{"formula": "Ga6P5As", "sg": "P-4m2, No. 115", "case": "+1% uniaxial strain along [100], other dimensions held", "xc": "revPBE", "remark": "doubtful", "conduction-band effective mass [m0]": 0.32}
{"formula": "LiCuCl2", "sg": "R-3m, No. 166", "case": "at 9 GPa", "xc": "DFT-LDA", "conduction-band effective mass [m0]": 0.39}
{"formula": "YFe4P2", "sg": "P42/mnm, No. 136", "xc": "DFT (PBE)", "average volume per atom [A^3/atom]": 13}
{"formula": "TiSi2C3", "sg": "P3m1, No. 156", "case": "-2.25% biaxial strain in the (0001) plane, other dimensions held", "xc": "hybrid DFT (HSE06)", "calculated bandgap [eV]": 1.8}
{"formula": "Ta3Ni2Si", "sg": "Fd-3m, No. 227", "xc": "DFT (PBE)", "maximum site-projected spin moment [Bohr magnetons]": 0.000}
{"formula": "ordered Mg0.5Cd0.5Se", "sg": "R3m, No. 160", "case": "on the lattice of MgCdS2", "xc": "DFT (PBE)", "nearest-neighbor distance averaged over all atoms [angstrom]": 2.495, "average distance from the Se site to its 4 nearest neighbors [angstrom]": 2.518}
{"formula": "cubic perovskite RbCdF3", "xc": "DFT (PBEsol)", "bulk modulus [GPa]": 62, "measured": "bulk modulus = 61.4 GPa (cubic perovskite, 298 K, adiabatic, from single-crystal elastic constants, ultrasonic pulse)"}
{"formula": "MgCu2S2Se", "sg": "P3m1, No. 156", "xc": "DFT (PBEsol)", "ΔEf [eV per atom]": -0.5}
{"formula": "CsCl-type MgAg", "case": "+1.5% biaxial strain in the (001) plane", "xc": "EAM (force field)", "average volume per atom [A^3/atom]": 20, "measured": "unstrained MgAg (Pm-3m): volume = 18.16 Å³/atom (diffraction)"}
{"formula": "YFe2B2", "sg": "I4/mmm, No. 139", "case": "-1.5% biaxial strain in the (100) plane", "xc": "DFT (PBE)", "c lattice constant [angstrom]": 9.290, "density ρ [g/cm^3]": 6.150, "nearest-neighbor distance averaged over all atoms [angstrom]": 2.170, "shortest Fe–neighbor distance in the first coordination shell [angstrom]": 1.985, "distance from iron to the furthest atom in its first coordination sphere [angstrom]": 2.010, "strain component in the direction normal to (100) [%]": 0.792, "measured": "unstrained YFe2B2 (I4/mmm): a = 3.546, c = 9.555 Å"}
{"formula": "SnGe3SeTe3", "sg": "Cm", "case": "+1% biaxial strain in the (001) plane", "xc": "DFT (PBE)", "average volume per atom [A^3/atom]": 29}
{"formula": "γ-InSe", "sg": "R3m", "xc": "PBE+D3(BJ)", "average volume per atom [A^3/atom]": 29}
{"formula": "Ho6Ni2Ga", "sg": "Immm, No. 71", "xc": "DFT (PBE)", "average volume per atom [A^3/atom]": 24}
{"formula": "cubic SrTiO3", "case": "+2.4% biaxial strain in the (110) plane", "xc": "rigid-ion Morse (force field)", "average volume per atom [A^3/atom]": 12, "measured": "unstrained SrTiO3 (Pm-3m): volume = 11.91 Å³/atom (diffraction)"}
{"formula": "WSiC2", "sg": "P3m1, No. 156", "case": "+1.5% biaxial strain in the (0001) plane", "xc": "LDA (VWN)", "DOS within ~0.2 eV of EF [states/eV per atom]": 0.253, "average Fermi velocity [10⁵ m/s]": 4.644}
{"formula": "ordered In0.5Ga0.5S", "case": "free-standing 2D crystal, +1% uniaxial strain along a shortest lattice vector", "xc": "DFT (PBEsol)", "directionally averaged hole effective mass (harmonic mean) [m0]": 3.347, "energy relative to the unstrained structure [meV atom⁻¹]": 0.586, "uniaxial membrane stress (negative in compression) [N/m]": 0.669}